First-principles data

## NbZr2TiO8 (space group P-4m2)
MACE-MPA-0 (machine-learned potential) results
volume: 11.2 Å³/atom

## NbSi5C6 (space group P3m1)
r2SCAN meta-GGA results
volume: 11.0 Å³/atom

## Zr2S3Se (space group P-3m1)
PBE+D3(BJ) results
volume: 22.2 Å³/atom

## Sc3CuS3Te2 (space group P-62m)
DFT (PBE) results
volume: 33.1 Å³/atom

## InGa3TeSe3 (space group P3m1)
MACE-MPA-0+D3(BJ) (machine-learned potential) results
volume: 27.0 Å³/atom

## Sn2S3Te (space group Ima2)
MACE-MPA-0 (machine-learned potential) results
volume: 26.6 Å³/atom

## Ta (space group Im-3m)
DFT (PBE) results
volume: 18.2 Å³/atom
experiment: volume 18.01 Å³/atom (diffraction)

## NiCuAl4 (space group P4/mmm)
DFT (PBEsol) results
volume: 15.4 Å³/atom

## Pb2SSe (space group Pmm2)
PET-OMat-S (machine-learned potential) results
volume: 28.8 Å³/atom

## MnNiP2S6 (space group C2), -2.4% biaxial strain in the (001) plane
rev-vdW-DF2 results
volume: 18.3 Å³/atom

## PbZnSe2 (space group P3m1)
optB88-vdW results
volume: 31.2 Å³/atom

## Fe4Pd2PtNi (space group C2/m)
MACE-MPA-0 (machine-learned potential) results
volume: 13.4 Å³/atom